Calculated properties

Q: What does r²SCAN+rVV10 give for Pb₂TeO₅ [C2/c]?
A: The volume is 15 Å^3/atom.
Experimentally, it has a volume of 14.66 Å³/atom (diffraction).

Q: What does r²SCAN+rVV10 give for Pr₃SbSe₃ [I4₁32]?
A: The compression modulus is 46 GPa.

Task: estimate the r2SCAN result for Heᵢ in Y₄Ir₂N [Fd3̄m] (remark: in a cell of 28 atoms).
Answer: single-atom helium binding energy in the host -1.60 eV and volume occupied by a single inserted He atom 2.8 Å3

Q: What does r2SCAN give for Cs₆PtGa₄S₁₀ [P1̄]?
A: The calculated bandgap is 2.4 eV.

Q: What does r2SCAN give for the (14-50) surface of Ti6Ru7Be [R-3]?
A: The workfunction is 4.5 eV.

Q: What does r²SCAN+rVV10 give for MgAl₂SnSb₄ [I4̄]?
A: The D_calc is 4.50 g cm⁻³, the energy relative to competing phases is 21 meV atom⁻¹ and the cohesive energy is 3.20 eV atom⁻¹.

Q: What does r2SCAN give for a (120)-oriented surface of LiCrSiO₄ [Pnma]?
A: The E_surf is 1.4 J/m^2.

Task: estimate the r2SCAN result for a (101̄1)-oriented surface of C40 chromium disilicide [P6₂22] (no spin) (remark: may be polar).
Answer: E_surf 2.3 J/m^2

Task: estimate the r2SCAN result for a (100)-oriented surface of Hf₂VSi₂ [P4/mbm].
Answer: E_surf 2.3 J/m^2

Task: estimate the r²SCAN+rVV10 result for niobium hemicarbide [P3̄m1].
Answer: rigidity modulus 101 GPa and elastic modulus (E) 265 GPa

Task: estimate the HISS result for In2Ga7Te9 [C2/m].
Answer: calculated Eg (HISS) 2.02 eV and calculated HISS minimum direct gap minus fundamental gap 0.14 eV

Q: What does r2SCAN give for a (100)-oriented surface of Ba₂PdAl₂Si₃S₁₂ [I4/mcm]?
A: The E_vac − E_VBM is 5.6 eV.

Q: What does r2SCAN give for Ga₈As₇P [F4̄3m]?
A: The rigidity modulus is 49 GPa and the elastic modulus (E) is 120 GPa.

Q: What does r²SCANh give for HfNiGe [F4̄3m]?
A: The E_f is -0.8 eV atom⁻¹.

Task: estimate the HSE06 result for CuGa₂O₂(PO₄) [C2/c].
Answer: calculated smallest direct gap 3.20 eV, calculated band gap in the presence of spin-orbit coupling 3.19 eV, D_calc 2.87 g cm⁻³ and energy relative to competing phases 27 meV atom⁻¹

Q: What does r²SCAN+rVV10 give for Bi₄Se₃S₃ [Pmc2₁]?
A: The compression modulus is 36 GPa.